Computed values

compound & space group & system & lab value & theory & V/N [Å^3/atom] \\
\hline
boron nitride & F-43m, #216 & (001) in-plane biaxial strain of +3% & unstrained BN (F-43m): volume 5.91 Å³/atom (diffraction) & r²SCAN & 6.2 \\